crystal & space group & system & functional & volume [Å³/atom] & experiment \\
\hline
orthorhombic Ag$_{3}$Cu$_{2}$NiSn$_{2}$ & #38 & -2.25% biaxial strain in the (010) plane & GGA-PBEsol & 16 & - \\
trigonal In$_{5}$GaSe$_{5}$S & #156 & - & SevenNet-l3i5+D3(BJ) (machine-learned potential) & 28 & - \\
rhombohedral Ni$_{3}$Fe & #166 & -2.4% uniaxial strain along [0001] & GGA-PBEsol & 10 & unstrained Ni3Fe (Pm-3m): volume 11.14 Å³/atom (diffraction) \\
tetragonal Na$_{2}$NiCl$_{4}$ & #141 & +3% biaxial strain in the (001) plane & PET-OMat-S (machine-learned potential) & 24 & - \\
tetragonal ordered KTa$_{0.5}$Nb$_{0.5}$O$_{3}$ & #99 & +0.8% biaxial strain in the (001) plane & GGA-PBE & 13 & - \\
monoclinic Ag$_{2}$PdSn & #6 & -0.5% biaxial strain in the (100) plane & GGA-PBE & 18 & - \\
hexagonal CoPd & #187 & - & PET-OMat-S (machine-learned potential) & 13 & - \\
orthorhombic NaCoCl$_{3}$ & #63 & +1.6% biaxial strain in the (001) plane & MACE-MPA-0 (machine-learned potential) & 21 & - \\
tetragonal PdHgPb$_{4}$ & #97 & +1% uniaxial strain along [001] & r²SCAN & 26 & - \\
rhombohedral Tb$_{2}$Fe$_{17}$C$_{3}$ & #166 & - & GGA-PBE & 12 & - \\
trigonal ZrTiWN$_{3}$ & #156 & - & GGA-PBEsol & 10 & - \\
trigonal V$_{4}$CN$_{3}$ & #156 & at 3 GPa & GGA-PBE & 11 & - \\
A15 Mo$_{3}$Ga & - & +0.75% biaxial strain in the (001) plane & MACE-MPA-0 (machine-learned potential) & 15 & unstrained Mo3Ga (Pm-3n): volume 15.05 Å³/atom (2 K, diffraction) \\
orthorhombic PdPt$_{2}$Ni$_{2}$ & #44 & - & EAM (force field) & 13 & - \\
NaPt3Al & P6/mmm & -1% uniaxial strain along [0001] & GGA-PBE & 17 & - \\
rhombohedral Ti$_{3}$Nb$_{2}$CN$_{4}$ & #160 & +1% uniaxial strain along [0001] & GGA-PBEsol & 10 & - \\
hexagonal YAlO3 & P63/mmc & - & LDA & 11 & volume 12.34 Å³/atom (diffraction) \\
tetragonal ordered Sn$_{0.5}$Si$_{0.5}$O$_{2}$ & #141 & - & WC & 11 & - \\
cubic Co$_{2}$MoAl & #225 & - & GGA-PBE & 13 & - \\
monoclinic H$_{2}$CdSiO$_{4}$ & #6 & - & LDA & 8 & - \\
hexagonal GaSe & #194 & - & PBE+D3(BJ) & 21 & GaSe (P-6m2): volume 24.14 Å³/atom (diffraction) \\
Ba2MnReSb4 & I-4m2 & +1.5% uniaxial strain along [110] & SevenNet-0 (machine-learned potential) & 30 & - \\
trigonal ordered Ta$_{0.5}$Nb$_{1.5}$VN$_{3}$ & #156 & - & GGA-PBE & 10 & - \\
orthorhombic ordered CuGa$_{0.5}$Al$_{0.5}$O$_{2}$ & #58 & -4.5% biaxial strain in the (001) plane & CHGNet 0.3.0 (machine-learned potential) & 10 & - \\